{"compound": "LaScO₃", "space_group": "R3̄", "method": "DFT-PBEsol", "computed minimum direct band gap [eV]": 4.147, "experiment": "LaScO3 (Pnma): band gap = 6.0 eV (onset of optical conductivity)"}
{"compound": "CsAuClF₂", "space_group": "C2/m", "method": "MGGAC", "remark": "doubtful", "hole effective mass (harmonic mean over directions) [m_0]": 4.768}
{"compound": "TeO₃", "space_group": "R3̄c", "system": "-1% (0001) biaxial strain", "method": "DFT-r2SCAN", "computed band gap [eV]": 2.0, "experiment": "unstrained TeO3 (VF3-type rhombohedral (phase I, beta-TeO3), R-3c): band gap = 3.25 eV (powder)"}
{"compound": "Mg₃Ti₂", "space_group": "R3̄m", "method": "DFT-PBEsol", "remark": "without LO-TO splitting", "maximum zone-center phonon frequency (no LO-TO splitting) [cm⁻¹]": 302}
{"compound": "ScCu₄ZnAl₂", "space_group": "P4/mmm", "method": "r²SCAN+SOC", "formation energy per atom [eV/atom]": -0.3}
{"compound": "K₂SnSe₃", "space_group": "P1̄", "system": "-0.5% (001) biaxial strain", "method": "DFT-r2SCAN", "static dielectric constant ε0": 8}
{"compound": "TiRu₂MoN₄", "space_group": "P3m1", "method": "DFT-r2SCAN", "formation energy per atom [eV/atom]": -0.2}
{"compound": "MgAg₂SiSe₄", "space_group": "I4̄2m", "system": "+1.5% uniaxial strain parallel to [001]", "method": "DFT-PBEsol", "strain energy Es [meV atom⁻¹]": 0.507, "stress along the uniaxial loading direction (positive for tension) [GPa]": 0.449}
{"compound": "ScZnGaAl", "space_group": "Pmmm", "method": "DFT-r2SCAN", "length of lattice vector a [Å]": 4.001, "b-axis length [Å]": 4.043, "lattice parameter c [Å]": 4.095, "D_calc [g cm⁻³]": 5.189, "average nearest-neighbor distance [Å]": 2.844}
{"compound": "Bi₂STeI₂", "space_group": "P3m1", "method": "DFT (LDA)", "elastic stiffness c13 [GPa]": 14.53, "elastic stiffness c33 [GPa]": 30.97, "elastic stiffness c44 [GPa]": 10.61, "Poisson's ratio (Hill)": 0.283}
{"compound": "HfTa₃Ti₆Ir₂", "space_group": "R3m", "method": "r²SCAN+rVV10", "remark": "doubtful: it includes the strain energy of another functional's geometry", "mixing energy relative to Ta₂Ti₃Ir and Hf₂Ti₃Ir in the R3̄m structure [meV atom⁻¹]": 1.274}
{"compound": "Zn₄O₃S", "space_group": "I4̄2m", "system": "P = 4 GPa", "method": "DFT-PBEsol", "minimum optical phonon frequency ω_min at the Γ point (imaginary modes negative) [cm⁻¹]": 104.9}
{"compound": "LiInSnTe3Se", "space_group": "P1", "method": "DFT-r2SCAN", "formation energy per atom [eV/atom]": -0.6}
{"compound": "Pb₅SSe₄", "space_group": "I4/mmm", "method": "DFT-PBEsol", "hole effective mass (harmonic mean over directions) [m_0]": 0.122}
{"compound": "MoVTe4", "space_group": "P-6m2", "method": "rVV10", "largest atomic spin magnetic moment [μ_B]": 1.008}
{"compound": "Hg₃ZnSeTe₃", "space_group": "Pmm2", "system": "+2.4% (001) biaxial strain, out-of-plane dimension fixed", "method": "DFT-PBEsol", "minimum optical phonon frequency ω_min at the Γ point (imaginary modes negative) [cm⁻¹]": 23.67}